Simulation summary

ordered MoS0.5Se1.5 (P-3m1, No. 164), (0001) in-plane biaxial strain of +0.75% by r²SCAN+rVV10 -> orientationally averaged effective hole mass (harmonic average) 0.927 m_0
CoNiCu (I4mm, No. 107) by PBEsol -> length of lattice vector a 2.464 Å, unit-cell edge length c 10.58 Å, theoretical density 9.367 g/cc, average nearest-neighbour interatomic distance 2.426 Å
MoMn (Cmmm, No. 65), ε_[100] = -0.5%, uniaxial by PBEsol -> maximum distance from Mn to its first-shell neighbors 3.055 Å, mean strain normal to the load axis 0.184 %
ScB2N3 (P6_3/mcm, No. 193) by rev-vdW-DF2 -> calculated VBM–CBM gap 0.76 eV
ordered Ga0.5Al0.5N (R-3m, No. 166), (0001) in-plane biaxial strain of +1% by PBE0@PBE -> calculated VBM–CBM gap 4.16 eV
löllingite-type ruthenium diarsenide by PET-MAD-S 1.6+D3(BJ) (machine-learned potential) -> atomic volume 16.6 Å³/atom [measured: volume = 16.61 Å³/atom (diffraction)]
zinc-blende aluminum antimonide, ε_[110] = -1.6%, uniaxial by PBE0 -> calculated minimum direct band gap 2.746 eV [measured: unstrained AlSb (F-43m): smallest direct gap = 2.27 eV (300 K)]
KRbAu2O4 (Amm2, No. 38) by PBE+D3 (remark: doubtful: it relaxed to a cell whose proportions differ from the given one's by over 8%) -> atomic volume 19.9 Å³/atom
In2GaP2Sb (I4mm, No. 107), in the In2GaAs2Sb lattice by r²SCAN+SOC -> DOS near E_F (about ±0.2 eV) 0.549 states/eV per atom
TaRuN (P4/nmm, No. 129) by PBEsol -> K_0 321 GPa
Al2CTe (R3m), +3% shear strain between [1-100] and [0001] by rev-vdW-DF2 -> E_strained − E_unstrained 1.214 meV per atom, τ_shear 0.641 GPa
NaLiI6O16 (P-4), +1.6% biaxial strain in the (100) plane, other dimensions held by PBE (remark: doubtful: the cell may not be fully relaxed) -> average nearest-neighbour interatomic distance 1.892 Å, minimum first-shell distance around Li 2.315 Å, maximum distance from Li to its first-shell neighbors 2.315 Å
CdMn3Te4 (R3m, No. 160), (0001) in-plane biaxial strain of +0.8% by PBE -> out-of-plane strain normal to (0001) -0.741 %
ordered SnS0.5Se1.5 (P-3m1, No. 164), pressurized to 1.5 GPa by PBE+D3(BJ) -> average electron effective mass 0.25 m_0
CoSbS (P213), -1.5% uniaxial strain along [001] by PET-OMAD-S (machine-learned potential) -> E_strained − E_unstrained 2.823 meV per atom, σ_uniaxial (tensile > 0) -3.807 GPa
Sn4SeTe3 (P4/mmm) by PET-OMat-S (machine-learned potential) -> atomic volume 31.7 Å³/atom
Sn2Si4C5Ge (P3m1), +3.6% biaxial strain in the (10-10) plane by PBEsol -> atomic volume 14.3 Å³/atom
ZrCuP (P-62m) by SevenNet-l3i5 (machine-learned potential) -> isotropic shear modulus μ (Hill approximation) 44.77 GPa, VRH Young's modulus 121.3 GPa, elastic stiffness c11 167.4 GPa, elastic stiffness c12 101.5 GPa, elastic stiffness c13 126.9 GPa, elastic stiffness c33 243.8 GPa
AuGaO2 (P3m1) by PBE (remark: doubtful) -> DOS near E_F (about ±0.2 eV) 0.330 states/eV per atom
SnN (Fm-3m) by PBE -> atomic volume 15.1 Å³/atom
zinc-blende beryllium oxide by LDA (remark: doubtful: it includes the strain energy of another functional's geometry) -> energy difference ΔE with respect to the wurtzite phase 6.37 meV per atom
CdZn2S3 (P3m1, No. 156), (0001) in-plane biaxial strain of -1.2% by PBE -> lowest zone-center optical phonon frequency (negative if imaginary) 45.75 1/cm, average high-frequency dielectric constant 6.090, long-wavelength index of refraction (isotropic average) 2.468
Nb3Cr3Ga2 (Pmm2, No. 25) by PBE -> theoretical density 7.954 g/cc, average nearest-neighbour interatomic distance 2.458 Å, length of lattice vector a 4.903 Å, unit-cell edge length b 5.034 Å, unit-cell edge length c 4.857 Å, mean distance between the niobium site and the 14 closest atoms 2.861 Å
InGaAlAs3 (Cm) by PBEsol -> K_0 65 GPa